Computed values

Crystal	Space group	System	Functional	Remark	Result	measured
Nb₄CrN₅	#87	(100) surface plane, film 3.4 angstroms in thickness	DFT (PBEsol)	doubtful: the result may have an error that comes from the set-up or the analysis	largest local spin magnetic moment μ_spin 2.527 μ_B	-
CsYMnBr₆	#149	(11-20) surface plane, film 14.0 angstroms in thickness	DFT-LDA	doubtful: it includes the strain energy of another functional's geometry	surface energy γ 0.25 J m⁻²	-
SrV3O7	Pmmn	Cl substituting for O (2-fold site), 3.57% Cl	r2SCAN0	-	calculated maximum bandgap in the neighbourhood of the Fermi energy 4.476 eV; calculated occupied-unoccupied gap 4.476 eV; total spin moment per cell 13 μ_B; largest local spin magnetic moment μ_spin 1.599 μ_B	-
Zr4AuSnC2	P-6m2	neutral C vacancy, 32-atom cell, from the pure elements	r2SCAN+SOC	doubtful: it includes the strain energy of another functional's geometry	E_f 2.93 eV	-
Sn₂GeSi	#11	-	LAK	doubtful: it includes the strain energy of another functional's geometry	heat of formation 0.12 eV/atom	-
BiInO3	Pna21	(010) surface, 8.4 Å film	r2SCAN meta-GGA	-	conduction band minimum below the vacuum level 2.92 eV	-
Cs₂CdSnCl₆	#225	iodine substitutional on chlorine (I_Cl), substitution level 1/18	DSH+SOC	-	calculated maximum bandgap in the neighbourhood of the Fermi energy 3.580 eV; calculated occupied-unoccupied gap 3.580 eV	-
YIrGa	Pnma	(001) surface, 11.5 Å film	DFT-LDA	-	electron work function 2.76 eV	-
InAl₃N₂As₂	#156	(11-20) surface plane, film 7.3 angstroms in thickness	DFT-LDA	-	IP 5.11 eV	-
Ruddlesden-Popper Ba₂ZrO₄	-	-	r2SCAN meta-GGA	-	volume per atom 16.9 Å³ per atom	volume = 17.16 Å³/atom (diffraction)
CaYRh₄Sn₂	#187	-	r2SCAN meta-GGA	-	heat of formation -0.66 eV/atom	-
Hf6NiPd5Ga6	P-6	close pair	TM	doubtful: it includes the strain energy of another functional's geometry	binding energy Eb of the defect pair (negative for attraction) -0.087 eV	-
CuIn2Se3Cl	Cm	-	r2SCAN+D3(BJ)-ATM	doubtful	harmonic average of the effective mass of holes over crystal directions 1.099 mₑ	-
tetragonal perovskite SrRuO₃	#140	-	HSE06 hybrid DFT	-	largest local spin magnetic moment μ_spin 1.436 μ_B	SrRuO3 (Pnma): ordered moment = 1.4 μB (for Ru, neutron powder diffraction)
MgSc₂In	#47	neutral scandium-site vacancy (V_Sc), 32-atom simulation cell, with respect to the elemental phases	HSE06 hybrid DFT	doubtful: it includes the strain energy of another functional's geometry	E_f 1.72 eV	-
Sc5Al3N8	P2/m	O substituting for N (site 2 of 4), 1 in 16	r2SCAN+D3(BJ)-ATM	-	substitutional energy -2.69 eV	-